DFT results

BiSb(BO₃)₂ in P1, no. 1 was studied in HSE, where its calculated band gap equals 4.7 eV.
Within r²SCAN+rVV10, Sn₂SeBr₂ in R-3m, no. 166 is found to have a calculated band gap of 0.9 eV.
Within r²SCAN+rVV10, CsK2P in P-3m1 is found to have a calculated band gap of 0.6 eV.
Within r²SCAN, Cs2TeF6 in P-3m1 is found to have a calculated band gap of 4.2 eV.
Within HSE, W₃O₄Cl₈ in P1, no. 1 is found to have a calculated band gap of 1.4 eV.
Within HSE, NaLuF₄ in P4/mmm, no. 123 is found to have a calculated band gap of 8.9 eV.
Within HSE, BaSiN₂ in Cmce, no. 64 is found to have a calculated band gap of 4.1 eV. In experiments on BaSiN2 (Cmce), the band gap is 4.1 eV (powder, diffuse reflectance).
Within HSE, Sr(N₃)₂ in Fddd, no. 70 is found to have a calculated band gap of 5.0 eV.